DFT results

Crystal; Symmetry; System; experiment; Functional; Remark; Result
WTiV2Si4; Pmm2; -; -; DFT-PBEsol; -; distance from V to its farthest first-shell neighbor 3.022 Å
Dy4V6Os7; Im-3m; -; -; DFT-PBE; -; a-axis length 8.413 Å
spinel CoFe2O4; Fd-3m; -; -; DFT-r2SCAN; -; volume 10.5 Å^3/atom
Al2PBr; R-3m; P = 1 GPa; -; PET-OMat-S (machine-learned potential); -; volume 20.5 Å^3/atom
B2 CoTi; Pm-3m; -; -; SevenNet-0 (machine-learned potential); without LO-TO splitting; highest optical phonon frequency at Γ 147 cm⁻¹
PbZn3S4; P3m1; -; -; DFT-PBEsol; without LO-TO splitting; highest optical phonon frequency at Γ 334 cm⁻¹
SrPd2Ge2; I4/mmm; -; -; MS2; -; heat of formation -0.73 eV per atom
copper iron tin sulphide (Cu2FeSnS4); Fmm2; uniaxial strain ε = +1.5% along [100]; unstrained Cu2FeSnS4 (P-42m): volume 19.84 Å³/atom (diffraction); DFT-r2SCAN; -; volume 19.9 Å^3/atom